Computed values

C₂H₈CdI₂N₄O₂ (P2₁/c, #14) was studied in PBEsol+D3(BJ) (remark: doubtful: it includes the strain energy of another functional's geometry), where its ΔH_f equals -0.7 eV/atom.
Within GGA-PBEsol, IrPt₄Ag₃ (P3m1, #156) (remark: doubtful) is found to have a magnetic moment of 0.0 μB/atom.
Within HSE, Li2ZnTi3O8 (P213) (+1.6% biaxial strain in the (001) plane) is found to have a theoretical bandgap energy of 4.9 eV.
PuSn3 (Pm-3m) was studied in r²SCAN (remark: not the ground state), where its average volume per atom equals 26 A^3/atom. Measurements on it find a volume of 24.81 Å³/atom (diffraction).
Within HSE, Sc₄PAsBi₂ (P2/m, #10) (remark: doubtful: it includes the strain energy of another functional's geometry) is found to have a ΔH_f of -1.2 eV/atom.
Within GGA-PBEsol, Ba₂MoO₅ (I4mm, #107) is found to have an average electron effective mass of 2.14 m₀.
FeB-type manganese monoboride (Pnma, #62) was studied in SevenNet-0 (machine-learned potential), where its average volume per atom equals 8 A^3/atom. Measurements on it find a volume of 8.59 Å³/atom (300 K, diffraction).
Within PBEsol+SOC, chromium ditelluride (CrTe₂) (Pnnm, #58) (remark: not the ground state) is found to have a magnetic moment of 0.0 μB/atom. In the lab, CrTe2 (P-3m1) shows a saturation moment per atom of 0.5667 μB.
CaZn₃O₄ (P1, #1) was studied in HSE, where its theoretical bandgap energy equals 3.0 eV.
FeCoPt (P6₃/mmc, #194) was studied in PBEsol+SOC, where its magnetic moment equals 1.6 μB/atom.
Within LAK, BaHOI (P6₃mc, #186) is found to have an average electron effective mass of 0.38 m₀.
Within optPBE-vdW, PtRuF₆ (P312, #149) (remark: doubtful: it includes the strain energy of another functional's geometry) is found to have a ΔH_f of -1.5 eV/atom.
Within GGA-PBEsol, Mg2Zn3SSe4 (R3m) (+1.5% biaxial strain in the (10-10) plane) is found to have an average electron effective mass of 0.14 m₀.
Within HSE, CdMg₅S₆ (P3m1, #156) is found to have a theoretical minimum vertical band gap of 3.412 eV, a shear modulus (VRH average) of 20.67 GPa, a Hill-averaged Young's modulus of 55.61 GPa, a second-order elastic constant C11 of 94.08 GPa, a second-order elastic constant C12 of 45.69 GPa and a second-order elastic constant C13 of 39.40 GPa.
TiSnPtS₆ (R3, #146) (biaxially strained by +1% in the (0001) plane) was studied in r2SCAN+D3(BJ), where its average electron effective mass equals 1.21 m₀.
Within r²SCAN, Mg2AlSi2 (Immm) (+1.6% uniaxial strain along [010]) is found to have an average volume per atom of 18 A^3/atom.